Calculated properties

Q: What does PBEsol give for monoclinic PbN3Cl (space group #11)?
A: The calculated min. direct gap is 2.795 eV.

Task: estimate the LDA result for CsBeAs (space group P-6m2).
Answer: calculated min. direct gap 0.646 eV

In the lab, Al0.75Ga0.25N (alloy, wurtzite, P63mc) shows a band gap of 5.25 eV (film, 300 K, deep-UV photoluminescence).
Q: What does HSE06 give for GaAl3N4 (space group P3m1)?
A: The calculated min. direct gap is 4.768 eV.

Q: What does r2SCAN give for MgMoN2 (space group P63/mmc) (+1.6% uniaxial strain along [11-20], other dimensions held)?
A: The calculated min. direct gap is 1.655 eV.

Task: estimate the ωB97X result for GaAl2PAs2 (space group P3m1) (+1.2% biaxial strain in the (0001) plane).
Answer: calculated min. direct gap 6.550 eV, elastic strain energy 3.348 meV per atom and mean in-plane stress (negative in compression) 2.327 GPa

Task: estimate the TASK result for half-Heusler ZrCoAs (+2.4% equibiaxial strain in (001), other strain components zero).
Answer: calculated min. direct gap 2.193 eV

Experiment gives unstrained Sb2O3 (Pccn) a band gap of 3.32 eV (powder, UV-Vis diffuse reflectance).
Task: estimate the evGW0@r2SCAN result for monoclinic Sb2O3 (space group #14) ((010) biaxial strain, ε = -1.2%).
Answer: calculated min. direct gap 3.740 eV

Task: estimate the HSE06 result for Cs2PbZnF6 (space group Fm-3m) (on the lattice of Rb2PbZnF6).
Answer: calculated min. direct gap 6.465 eV